| Formula | Space group | Case | Method | Remark | Result | experiment |
|---|---|---|---|---|---|---|
| TeS | P1 | -3% biaxial strain in the (001) plane, other dimensions held | DFT-PBEsol | without LO-TO splitting | top zone-centre optical mode 376 cm-1 | - |
| monoclinic SnSbTe3 | P21/m | - | SCAN | - | average DOS within approximately ±0.2 eV of the Fermi level 0.475 states/eV per atom | - |
| Ge3Pb5 | P-43m | - | PET-OMAD-S (machine-learned potential) | - | min. optical phonon freq. at Γ (imag. as negative) 14.35 cm-1 | - |
| orthorhombic CaMgS2 | Cmcm | - | DFT (LDA) | - | ΔE_f -1.87 eV atom⁻¹ | - |
| monoclinic Ba2CN2Cl2 | C2/m | - | DFT (r2SCAN) | - | min. optical phonon freq. at Γ (imag. as negative) 66.90 cm-1; directionally averaged lattice thermal conductivity κ_L at 300 K 3.125 W/m-K; Tr(κ_L)/3 at 300 K with zero isotopic mass variance 3.144 W/m-K | - |
| orthorhombic BaAg2HfSe4 | I222 | - | r²SCAN-L | - | ΔE_f -1.14 eV atom⁻¹ | - |
| tetragonal KBiW2O8 | I-4 | - | DFT-PBEsol | - | mean atomic volume 14.1 Å^3/atom | - |
| triclinic Mo2O2Br7Cl | P1 | - | SevenNet-0+D3(BJ) (machine-learned potential) | - | shear modulus (VRH average) 10.19 GPa; VRH-averaged elastic modulus E 27.58 GPa; highest zone-center phonon frequency of the computed cell 763.9 cm-1; Poisson's ratio (Hill) 0.354 | - |
| tetragonal RbCaH2F | P4/mmm | +0.8% [100] uniaxial strain | DSH | - | calculated lowest direct band-gap energy E_dir 6.170 eV | - |
| rhombohedral MgCdSSe | R3m | -2.25% biaxial strain in (0001), no Poisson relaxation | hybrid DFT (HSE06) | - | calculated lowest direct band-gap energy E_dir 2.369 eV; energy relative to the unstrained structure 11.26 meV/atom; mean biaxial stress (tension positive) -3.058 GPa | - |
| monoclinic VP4 | C2/c | - | DFT-PBEsol | - | cell parameter a 5.211 Å; unit-cell edge length b 10.89 Å; unit-cell edge length c 5.745 Å; density ρ 3.793 g/cm3; mean NN distance 2.235 Å; angle β between the conventional lattice vectors a and c 110.1 degrees | a = 5.259, b = 10.997, c = 5.879 Å (structure refinement, on the paper's own axes) |
| SnSiO4 | Cmmm | - | DFT (r2SCAN) | without LO-TO splitting | top zone-centre optical mode 859 cm-1 | - |